Calculated properties

r²SCAN+U gives AgNiInF6 (P-31c) a mean atoms-in-molecules (AIM) basin volume for Ag of 20.4 Å3, a mean atoms-in-molecules (AIM) basin volume for Ni of 8.9 Å3, a mean atoms-in-molecules (AIM) basin volume for In of 11.5 Å3 and a mean atoms-in-molecules (AIM) basin volume for F of 14.9 Å3.

r²SCAN gives NaFeHfS3 (P-1) a nearest-neighbour Fe–S distance of 2.31 Å, a nearest-neighbour Hf–S distance of 2.52 Å and a nearest-neighbour Na–S distance of 2.86 Å.

HSE06 gives Zr2TiCo4As4 (Pm) a theoretical VBM–CBM gap of 0.00 eV.

r²SCAN predicts that LaIrO3 (Pnma) has an electron occupation of the 2p subshell per oxygen atom of 4.8 and an occupied O 2p band centre relative to the VBM of -4.78 eV.

r²SCAN+rVV10 predicts that AuTeI (P21/c) has a distance to the convex hull of 0.0 meV/atom, a cohesive energy of 2.72 eV/atom, a mass density of 7.62 g/cm³ and a formation energy E_f calculated with spin–orbit coupling (SOC) of -0.119 eV/atom.

r²SCAN+rVV10 predicts that MnPt3Se8 (R-3m) has a conduction-band effective mass of 0.54 mₑ.

r²SCAN predicts that Ca3Zn3Al (Cmcm) has a width of the hyperbolic frequency range of 0.00 eV and an interband ε_2 averaged over 800–2500 nm of 43.

r²SCAN gives TiAuGa2 (P4/mmm) an interband contribution to ε_2 at 0.5 eV of 30, an interband contribution to ε_2 at 0.75 eV of 27, an interband contribution to ε_2 at 1 eV of 22, an interband contribution to ε_2 at 1.25 eV of 22, an interband contribution to ε_2 at 1.5 eV of 23 and an interband contribution to ε_2 at 2 eV of 19.

r²SCAN gives Y2Pt3Al9 (C2/c) an electronic DOS at the Fermi energy of 0.25 per eV per atom.

r²SCAN+rVV10 shifted to the HSE06 gap gives KLaTe4 (P4/nbm) a theoretical absorption threshold measured from the band-gap energy of 0.94 eV, a lowest photon energy with direct absorption coefficient α_dir ≥ 10 μm⁻¹ of 2.13 eV, an α_dir(589 nm) of 5.6 per μm and an ideal solar cell efficiency for a 0.5 μm thick absorber with direct absorption only of 10.4 %.

r²SCAN+U predicts that K2NaMoO4 (I-4) has a valence-band separation E_v1 − E_v2 within the VBM spin channel of 2.80 eV.

In the lab, PbCO3 (Pnma) shows a refractive index of 2.08 (cerussite, at 589 nm) and a size of the birefringence of 0.274 (cerussite, single crystal, natural gem mineral). r²SCAN shifted to the HSE06 gap predicts that aragonite-type PbCO3 has a refractive index n (λ → ∞) of 1.96, an optical dielectric constant of 3.86, an optical constant n at 589 nm of 2.01, an optical birefringence (λ → ∞) of 0.234, a Δn(589 nm) of 0.257 and a constringence of 31.

r²SCAN+rVV10 predicts that C6H7O2P (Pna21) has an elastic constant C44 of 6.6 GPa, an elastic constant C55 of 5.9 GPa and an elastic constant C66 of 8.4 GPa.

HSE06 gives C12H12N6O2 (P21/c) a theoretical VBM–CBM gap of 3.90 eV.

r²SCAN gives Hf2ZrIr (Cmcm) a ΔH_f of -0.54 eV/atom.

r²SCAN + spin-orbit coupling gives C12H16Br2N2Na2O7S2 (C2) a spin splitting ΔE_VB of 4 meV and an energy separation of the spin-split conduction bands of 6 meV.

r²SCAN gives Hf2Rh3Zn (P-3m1) a mean atoms-in-molecules (AIM) basin volume for Hf of 12.5 Å3, a mean atoms-in-molecules (AIM) basin volume for Rh of 19.3 Å3 and a mean atoms-in-molecules (AIM) basin volume for Zn of 12.4 Å3.

r²SCAN+rVV10 predicts that EuCl3 (P21/m) has an average Eu Bader charge of 1.99 e and an average Cl Bader charge of -0.66 e.

r²SCAN gives colusite Cu13Ge3WS16 an average Cu Bader charge of 0.56 e, an average Ge Bader charge of 1.35 e, an average W Bader charge of 1.49 e and an average S Bader charge of -0.80 e.

Measurements on MgWO4 (wolframite, P2/c) find a band gap of 4.06 eV (direct, optical absorption). Measurements on MgWO4 (wolframite, monoclinic, P2/c) find a band gap of 4.06 eV. HSE06 predicts that MgWO4 (Pbcn) has a theoretical E_g (direct) of 4.46 eV, a theoretical energy gap including spin-orbit interaction of 4.36 eV and a theoretical lowest direct bandgap including spin-orbit interaction of 4.38 eV.

r²SCAN predicts that SrLa5Au6 (Cmmm) has a ρλ along the worst axis of 16.5 ×10⁻¹⁶ Ω m².

r²SCAN gives La2Al17 (R-3m) a mean atoms-in-molecules (AIM) basin volume for La of 23.1 Å3 and a mean atoms-in-molecules (AIM) basin volume for Al of 17.8 Å3.

r²SCAN predicts that SrRhPdGe2 (P4/nmm) has an interband contribution to ε_2 at 3 eV of 7.1 and an interband contribution to ε_2 at 5 eV of 6.7.

r²SCAN+rVV10 gives Ta3SeBr6Cl (P3m1) a conduction-band effective mass of 2.60 mₑ.